Calculated properties

formula; space group; system; method; remark; computed bandgap energy [eV]; measured
Cs2Pt3Te4; Fmmm, orthorhombic; -; r2SCAN+rVV10; -; 1.1; -
SrRh3Tl5; P6/mmm, hexagonal; -; DFT-r2SCAN; -; 0.0; -
Li4CaSeS2; R-3m, rhombohedral; -; DFT-HSE06; -; 3.9; -
naphthalene; P2_1/c, monoclinic; -; DFT-HSE06; -; 3.8; band gap 5.0 eV (lower end of the quoted range of measured gaps)
LuBN2; R-3m; -; DFT-PBE; -; 2.7; -
Au2GeS3; Cmc21; -; DFT-HSE06; -; 1.4; -
monoclinic aluminum niobate; -; -; DFT-HSE06; -; 5.1; -
RbNaSiO3; Pna2_1, orthorhombic; -; DFT-HSE06; -; 6.0; -
Tl2Cu2HfTe4; C2/m, monoclinic; -; r2SCAN+rVV10; -; 0.0; -
Cu2HgSiS4; Pmn21; -; DFT-HSE06; -; 1.7; -
GaAsCl; P-3m1, trigonal; -; DD-r2SCANH with spin-orbit coupling; -; 1.4; -
ordered Hf0.5Zr0.5; P-6m2, hexagonal; -; DFT-r2SCAN; -; 0.0; -
KAcS2; Fd-3m; -; DFT-HSE06; -; 3.6; -
V2O5; C2/m; -; DFT-HSE06; -; 3.1; V2O5 (Pmmn): band gap 2.2 eV
niobium oxide diiodide; P-1, triclinic; -; DFT-HSE06; -; 1.7; NbOI2 (C2): optical gap 1.74 eV (nanostructure, 100 nm, optical absorption)
Zn2Te3O8; C2/c, monoclinic; -; DFT-HSE06; -; 4.8; band gap 3.75 eV (single crystal, optical absorption)
SiSeS; Pna2_1, orthorhombic; -; r2SCAN+rVV10; -; 2.8; -
Mg2ZnP2; P3m1, trigonal; -; DFT-HSE06; -; 1.6; -
potassium triselenide; Immm, orthorhombic; -; DFT-HSE06; -; 1.4; -
NaIn2AlF6; Fm-3m, cubic; -; DFT-HSE06; -; 4.2; -
Ba7PbCl16; Pm, monoclinic; -; r2SCAN+rVV10; -; 4.9; -
brannerite-type MgV2O6; C2/m; -; G0W0 with spin-orbit coupling; -; 4.3; -
beta-SnS; Cmcm; -; HSE06+D3; -; 0.3; SnS (herzenbergite, Pnma): band gap 1.1 eV (indirect)
lead hafnate; Imma, orthorhombic; no spin; DFT-r2SCAN; -; 2.6; PbHfO3 (perovskite, Pbam): band gap 3.4 eV (optical measurement)
CsIF; I4/mmm, tetragonal; -; DD-r2SCANH with spin-orbit coupling; -; 4.1; -
KIn(CO3)2; R-3; -; DFT-HSE06; -; 5.4; -
CaNd3ON3; P4/mmm, tetragonal; -; DFT-HSE06; 4f levels left out; 0.8; -
Sc2Ta4O2Se11; P-3m1, trigonal; -; DFT-HSE06; -; 0.0; -
Cs3InF6; P2_1/c, monoclinic; -; DFT-HSE06; -; 7.4; -
Sc2NiRh; Fm-3m, cubic; -; DFT-PBE; -; 0.0; -
PtBrCl2; C2/m, monoclinic; -; DFT-HSE06; -; 1.2; -
SrLaBr5; P2_1/m, monoclinic; -; DFT-HSE06; -; 4.1; -